First-principles data

Formula & Space group & Case & Theory & Remark & Result & experimental value \\
\hline
YZn2O6 & P-31m & on the lattice of YMn2O6 & DFT-PBEsol & doubtful: the cells may be in different spin or electronic states, so their differences needn't come from the stated change & near-Fermi-level density of states (DOS, window half-width ≈ 0.2 eV) 1.283 states/eV per atom & - \\
ordered Si$_{0.75}$Ge$_{0.25}$S$_2$ & I$\bar{4}$2m & - & SevenNet-l3i5 (machine-learned potential) & doubtful: it includes the strain energy of another functional's geometry & ΔE$_f$ -0.5 eV/atom & - \\
F6 Nb1 Zr1 & Fm$\bar{3}$m & - & RPA@r2SCAN & doubtful: a missing or small moment may come from starting with too little spin, or none & ΔE$_f$ -3.0 eV/atom & - \\
beta-cristobalite SiO$_2$ & I$\bar{4}$2d & - & DFT (LDA) & - & volume per atom 13 A^3/atom & SiO2 (P3221): volume = 12.58 Å³/atom (298 K, diffraction) \\
Cu1 S6 Y3 & P$\bar{1}$ & - & DFT-r2SCAN & - & G$_{VRH}$ 27.37 GPa; Young's modulus (Voigt–Reuss–Hill average) 72.22 GPa; Poisson's ratio from the Hill-averaged bulk and shear moduli 0.320; speed of sound (longitudinal, polycrystalline) 5.138 km/s; transverse acoustic velocity v$_T$ in polycrystalline form 2.646 km/s & - \\
MnSbS2Br & C2/m & - & DFT-PBEsol & - & maximum site-projected spin moment 4.313 Bohr magnetons & - \\
Fe1 In5 Ru4 & P4/mmm & pressure: 7.5 GPa & MS-PBEl & - & volume per atom 16 A^3/atom & - \\
C1 W1 & P4/nmm & - & BEEF-vdW & - & calculated band gap 0.0 eV & C1 W1 (P-6m2): band gap = 0 eV (a metal, no gap) \\
WRu4NiAl2 & R-3m & - & SevenNet-l3i5 (machine-learned potential) & - & bulk modulus B$_0$ 230 GPa & - \\
Mo1 S4 Sr1 & I4$_1$/amd & - & TASK & - & conduction-band effective mass 0.73 m0 & - \\
Cu1 La1 Pb1 & P6$_3$mc & under biaxial strain of +1.5% in the (10$\bar{1}$0) plane, other dimensions fixed & vdW-DF-cx & - & near-Fermi-level density of states (DOS, window half-width ≈ 0.2 eV) 0.232 states/eV per atom & - \\
Ba1 Mn1 O6 Sr1 V1 & F$\bar{4}$3m & - & TM & doubtful & net magnetic moment μ 0.2 μ_B/atom & - \\
Cd1 Pb1 Se2 & Pmc2$_1$ & - & DFT (LDA) & doubtful: it includes the strain energy of another functional's geometry & ΔE$_f$ -0.4 eV/atom & - \\
Au1 Cu1 Fe2 O4 & P$\bar{6}$m2 & (0001) in-plane biaxial strain of +1.2% & SCAN+rVV10 & - & net magnetic moment μ 1.2 μ_B/atom & - \\
Cl3 Si1 & R$\bar{3}$ & pressure: 1 GPa & r2SCAN+D3(BJ) & - & optical absorption threshold at 10 per micron 5.673 eV; optical reflectivity at a wavelength of 589 nm 8.404 %; optical constant n at 589 nm 1.817; absorption index k at 589 nm 0.000; optical constant n at 193 nm 1.974; absorption index k at 193 nm 0.449 & - \\
Sc4AgNi2Hg & R-3m & - & PET-OMat-S (machine-learned potential) & - & bulk modulus B$_0$ 90 GPa & - \\
TaNi5 & F-43m & - & EAM (force field) & - & G$_{VRH}$ 63.66 GPa; Young's modulus (Voigt–Reuss–Hill average) 168.3 GPa; second-order elastic constant C$_{11}$ 226.8 GPa; second-order elastic constant C$_{12}$ 122.8 GPa; second-order elastic constant C$_{44}$ 72.89 GPa; Poisson's ratio from the Hill-averaged bulk and shear moduli 0.322 & - \\
In1 Nb15 & Pm$\bar{3}$m & - & MACE-MPA-0 (machine-learned potential) & - & ΔE$_f$ 0.0 eV/atom & - \\
Cu4 Mn1 Sn1 & R3m & - & DFT-PBEsol & - & net magnetic moment μ 0.0 μ_B/atom & - \\
CaLiGa3 & I-4m2 & - & DFT-PBEsol & - & ΔE$_f$ -0.4 eV/atom & - \\
L12 TiPd$_3$ & - & (111) in-plane biaxial strain of -2.4% & DFT-PBEsol & without LO-TO splitting & highest phonon wavenumber at q = 0 (without LO–TO splitting) 256 cm^-1 & - \\
Pt5 Sb1 Sc1 & P4/mmm & +3.6% strain applied along the [100] axis & LAK & - & calculated band gap 0.0 eV & - \\
BeS & P-3m1 & - & rev-vdW-DF2 & - & harmonic mean of the directional hole effective masses 0.797 m0 & - \\
ordered Ga$_{0.25}$Al$_{0.75}$P$_{0.5}$Sb$_{0.5}$ & Amm2 & - & DFT-HSE06 & - & d$_{max}$ from P to its first coordination shell 2.437 Å & - \\